{"compound": "Ba3O9Tc2Ti", "space_group": "P4/mmm, tetragonal", "method": "r2SCAN meta-GGA", "volume [Å³ per atom]": 13}
{"compound": "B2EuF2O3", "space_group": "P63cm, hexagonal", "method": "r2SCAN meta-GGA", "volume [Å³ per atom]": 10}
{"compound": "CoGa2Ni", "space_group": "Fm-3m, cubic", "system": "no spin", "method": "r2SCAN meta-GGA", "volume [Å³ per atom]": 12}
{"compound": "NaFeCl4", "space_group": "P212121", "experiment": "volume 26.45 Å³/atom (diffraction)", "method": "r2SCAN+U+rVV10", "volume [Å³ per atom]": 25}